{"formula": "MgSb2O6 (magnesium antimonate)", "sg": "P-421m", "xc": "DFT (r2SCAN)", "formation energy [eV per atom]": -1.88, "measured": "MgSb2O6 (P42/mnm): formation enthalpy -1733 kJ/mol (at 298 K, from the Gibbs energy and entropy)"}
{"formula": "Sr2LaTaO6", "sg": "C2/m", "xc": "DFT (PBEsol)", "mean electron effective mass [electron masses]": 0.76}
{"formula": "Pb6S2SeTe3", "sg": "C2/m", "case": "+1.5% biaxial strain in the (001) plane", "xc": "DFT (PBEsol)", "onset of strong absorption (10 per μm) [eV]": 1.239, "reflectance at 589 nm [%]": 66.87, "extinction coefficient at 589 nm": 4.824, "refractive index at 193 nm": 1.251, "extinction coefficient at 193 nm": 1.585}
{"formula": "W3MoCu2Co10", "sg": "P4/mmm", "case": "at 5 GPa", "xc": "DFT (PBEsol)", "remark": "doubtful: a reported test of magnetic order or of stability may not show what is said of it", "net magnetic moment [μB per atom]": 0.12}
{"formula": "V2S5", "sg": "Pmmn", "xc": "B3PW91", "computed band gap [eV]": 1.68}
{"formula": "ordered MgMnS1.5Te0.5", "sg": "Cm", "case": "spin spiral, turn angle 120°", "xc": "hybrid DFT (HSE06)", "net magnetic moment [μB per atom]": 0.00}
{"formula": "BiBrCa4Te2", "sg": "Cmme", "xc": "hybrid DFT (HSE06)", "energy relative to the I4/mmm order [meV/atom]": 17.24}
{"formula": "C14H18Au2Cl4N2", "sg": "C2/m", "case": "+1.5% biaxial strain in the (001) plane", "xc": "DD-RSH-CAM", "computed band gap [eV]": 4.05}
{"formula": "CHf4PSi2", "sg": "P-3m1", "xc": "SevenNet-0 (machine-learned potential)", "lowest optical phonon at the zone centre (negative if imaginary) [cm⁻¹]": 64.80}
{"formula": "PdTe4Ti", "sg": "Cm", "xc": "hybrid DFT (HSE06)", "computed band gap [eV]": 0.00}
{"formula": "Ga2InSe2Te", "case": "ultrathin sheet, uniaxially strained in-plane by +3%, normal to a shortest lattice vector, remaining dimensions unchanged", "xc": "DFT (PBEsol)", "computed smallest direct gap [eV]": 1.034}
{"formula": "InB2N3", "sg": "P63/m", "xc": "vdW-DF2", "remark": "doubtful: it relaxed to a cell whose proportions differ from the given one's by over 8%", "mean electron effective mass [electron masses]": 0.78}